Computed values

- ordered Cd0.25Hg0.25Zn0.5Te0.5Se0.5 (space group P2): r2SCAN+D3(BJ)+SOC enthalpy of formation -0.5 eV per atom
- MoCo2Au2 (space group P-3m1): rev-vdW-DF2 enthalpy of formation 0.2 eV per atom
- CaZrO3 (space group R3c): SCAN (remark: doubtful: it includes the strain energy of another functional's geometry) enthalpy of formation -3.7 eV per atom; vs observed: CaZrO3 (Pnma): formation enthalpy -1776 kJ/mol (powder, 298.15 K, hydrofluoric acid solution calorimetry)
- RuPdP (space group F-43m): LDA enthalpy of formation -0.5 eV per atom
- Ca3PbO5 (space group P-43m): r2SCAN enthalpy of formation -2.2 eV per atom
- RbLiZn3O4 (space group Cm): LDA (remark: doubtful: it includes the strain energy of another functional's geometry) enthalpy of formation -1.8 eV per atom
- ordered Mg0.5Zn0.5S (space group Cm): optB88-vdW enthalpy of formation -1.4 eV per atom
- Ga2SSe2 (space group I41md): PBEsol enthalpy of formation -0.6 eV per atom
- LaYIrPd (space group F-43m): rVV10 enthalpy of formation -0.8 eV per atom
- Rb2TaSCl5 (space group I4mm): WC (remark: doubtful: it includes the strain energy of another functional's geometry) enthalpy of formation -1.6 eV per atom
- Al3BP3As (space group Pmm2): PBEsol enthalpy of formation -0.3 eV per atom
- CaAgSCl (space group R-3m): TM (remark: doubtful: it includes the strain energy of another functional's geometry) enthalpy of formation -1.5 eV per atom
- TiCoS2 (space group P-31m): r2SCAN+rVV10 enthalpy of formation -1.1 eV per atom
- ThCr2Si2-type SrRh2As2: r2SCAN enthalpy of formation -0.9 eV per atom
- CrRh2 (space group Cmcm): r2SCAN+rVV10 enthalpy of formation 0.0 eV per atom
- AuRhO2 (space group P63/mmc): PBEsol enthalpy of formation -0.5 eV per atom
- ordered CsSn0.5Ge0.5FBr2 (space group Pm): r2SCAN+SOC enthalpy of formation -1.8 eV per atom
- BeCd3Te4 (space group P3m1): r2SCAN+rVV10 (remark: doubtful: it includes the strain energy of another functional's geometry) enthalpy of formation -0.4 eV per atom
- La4AsPBr4 (space group C2/m): HSE06+D3(BJ) enthalpy of formation -2.2 eV per atom
- Hf2MoAu (space group Fm-3m): MACE-MPA-0 (machine-learned potential) enthalpy of formation -0.3 eV per atom
- ScPd2Zn (space group P4/mmm): HSE06 enthalpy of formation -0.9 eV per atom
- Mg2Zn2STe3 (space group Cm): r2SCAN enthalpy of formation -0.9 eV per atom
- Y2Sc6O (space group Fm-3m): LDA (remark: doubtful: it includes the strain energy of another functional's geometry) enthalpy of formation -0.7 eV per atom
- Hf2TaVS4Se4 (space group C2/m): MS0 (remark: doubtful: it includes the strain energy of another functional's geometry) enthalpy of formation -1.2 eV per atom
- MgPb2SnS4 (space group P2/m): r2SCAN enthalpy of formation -0.8 eV per atom
- BiTaO4 (space group Cm): r2SCAN enthalpy of formation -2.3 eV per atom
- LiNbRhGa (space group F-43m): r2SCAN enthalpy of formation -0.6 eV per atom
- Sr2TiPtO6 (space group I4/m): SCAN+rVV10 enthalpy of formation -2.7 eV per atom
- SrCdSi (space group P63/mmc): SCAN (remark: doubtful: it includes the strain energy of another functional's geometry) enthalpy of formation -0.4 eV per atom
- HfZrTiTe6 (space group P3m1): r2SCAN (remark: doubtful: it includes the strain energy of another functional's geometry) enthalpy of formation -1.0 eV per atom
- MgZn2In2Se6 (space group P1): PBEsol enthalpy of formation -0.7 eV per atom
- RbYSe2 (space group R-3m): MS2 (remark: doubtful: it includes the strain energy of another functional's geometry) enthalpy of formation -1.9 eV per atom